## β-NaFeO₂
BLYP results
spin moment at the Fe site: 3.24 μB
experiment: ordered moment = 4.2 μB (β, for Fe, 290 K)

## chalcopyrite AgFeSe₂
LAK results
spin moment at the Fe site: 3.63 μB

## orthorhombic ErFeO₃
B3LYP results
remark: 4f moments left out
spin moment at the Fe site: 3.92 μB
experiment: ordered moment = 4.62 μB (for Fe, 43 K, neutron powder diffraction)

## orthorhombic BaFe₂Se₃ in Pnma
HSE06+D3 results
spin moment at the Fe site: 3.38 μB
experiment: ordered moment = 2.8 μB (orthorhombic Pnma, powder, for Fe, neutron scattering)

## SrFe2As2 in I4/mmm
AM05 results
spin moment at the Fe site: 0.00 μB
experiment: ordered moment = 0.94 μB (for Fe)

## Ca3Fe2Si3O12 in Ia-3d
revPBE+D3 results
spin moment at the Fe site: 3.85 μB

## kagome Fe3Sn2 in R-3m
RPBE results
spin moment at the Fe site: 2.24 μB
experiment: ordered moment = 2.1 μB (single crystal, for Fe, 5 K, saturation magnetization per Fe)

## pyrite FeS₂
vdW-DF3-opt2 results
spin moment at the Fe site: 0.00 μB

## PbFeO(BO3) in Pnma
PBE+D3 results
remark: D3 may have made this false
spin moment at the Fe site: 3.44 μB

## trigonal FeBr₂ in P3̄m1
PBEsol results
spin moment at the Fe site: 3.37 μB
experiment: ordered moment = 3.9 μB (for Fe)

## berthierite (FeSb₂S₄) in Pnma
r2SCAN+D3 results
remark: D3 may have made this false
spin moment at the Fe site: 3.34 μB

## CaFe4Sb12 in Im-3
revPBE+D3 results
spin moment at the Fe site: 0.55 μB

## spinel FeV₂O₄
PBE+D3 results
remark: D3 may have made this false
spin moment at the Fe site: 3.07 μB
spin moment at the V site: 1.46 μB
experiment: ordered moment = 0.85 μB (spinel, for V)

## YIG (Y₃Fe₅O₁₂)
PBE+D3 results
spin moment at the Fe site: 3.51 μB
experiment: ordered moment = 3.75 μB (garnet, for Fe, octahedral (a) site, polarized neutron diffraction)

## triclinic Fe₂B₂O₅ in P1̄
RPBE results
spin moment at the Fe site: 3.39 μB

## tetragonal Fe2B in I4/mcm
revPBE results
spin moment at the Fe site: 1.98 μB
experiment: ordered moment = 1.9 μB (tetragonal CuAl2-type, for Fe)

## D03-ordered Fe₃Al
optB88-vdW results
spin moment at the Fe site: 2.38 μB
experiment: ordered moment = 2.14 μB (D03, for Fe, the other Fe site, not Fe1)

## L12 FeNi₃
AM05 results
spin moment at the Fe site: 2.83 μB
spin moment at the Ni site: 0.67 μB
experiment: ordered moment = 2.97 μB (Cu3Au type (L1_2), for Fe, 298 K, neutron diffraction and magnetization), ordered moment = 0.6 μB (for Ni, ordered alloy, neutron diffraction and magnetization)

## B20 FeGe in P2₁3
rev-vdW-DF2 results
spin moment at the Fe site: 1.12 μB
experiment: ordered moment = 1 μB (cubic B20, for Fe, quoted from earlier work)

## FeAl in Pm-3m
revPBE+D3 results
spin moment at the Fe site: 0.70 μB
experiment: ordered moment = 0 μB (for Fe)

## Fe2As in P4/nmm
r2SCAN0 results
spin moment at the Fe site: 3.55 μB
experiment: ordered moment = 1.28 μB (for Fe, 290 K, Fe I site)

## orthoferrite SmFeO₃
HSEsol results
remark: 4f moments left out
spin moment at the Fe site: 3.94 μB
experiment: ordered moment = 3.692 μB (single crystal, for Fe, single-crystal neutron diffraction at 300 K)

## Fe3P in I-4
RPBE results
spin moment at the Fe site: 2.35 μB
experiment: ordered moment = 1.25 μB (Fe3P type, for Fe, Fe(III) site, neutron diffraction)

## orthorhombic LuFeO₃ in Pnma
vdW-DF3-opt2 results
spin moment at the Fe site: 3.47 μB
experiment: LuFeO3 (P63cm): ordered moment = 2.84 μB (for Fe, at 6 K, by neutron diffraction, on a bulk sol-gel sample)

## 1T-FeI₂
revPBE+D3 results
remark: D3 may have made this false
spin moment at the Fe site: 3.42 μB
experiment: ordered moment = 3.7 μB (CdI2 type, for Fe)

## orthorhombic Fe₄O₅ in Cmcm
rVV10 results
spin moment at the Fe site: 3.38 μB
spin moment at the O site: 0.15 μB

## spinel FeCr₂S₄
MS2 results
spin moment at the Fe site: 3.18 μB
spin moment at the Cr site: 2.61 μB
experiment: ordered moment = 3.69 μB (for Fe, 4 K, neutron powder diffraction), ordered moment = 2.64 μB (for Cr, at 4 K, by neutron diffraction, on a powder)

## α-Fe2O3 in R-3c
r2SCAN+U results
spin moment at the Fe site: 3.89 μB
experiment: ordered moment = 5 μB (α, corundum, for Fe)

## delafossite CuFeO₂
BLYP results
spin moment at the Fe site: 3.59 μB
experiment: ordered moment = 4.4 μB (for Fe, by neutron diffraction)

## lead hexaferrite (PbFe₁₂O₁₉)
r²SCAN results
spin moment at the Fe site: 3.82 μB
spin moment at the O site: 0.42 μB

## orthorhombic Fe₂TiO₄ in Imma
LAK results
spin moment at the Fe site: 3.60 μB
experiment: Fe2TiO4 (phase not stated): ordered moment = 4.2 μB (for Fe, 4.2 K)

## marcasite FeTe₂
vdW-DF2 results
spin moment at the Fe site: 0.00 μB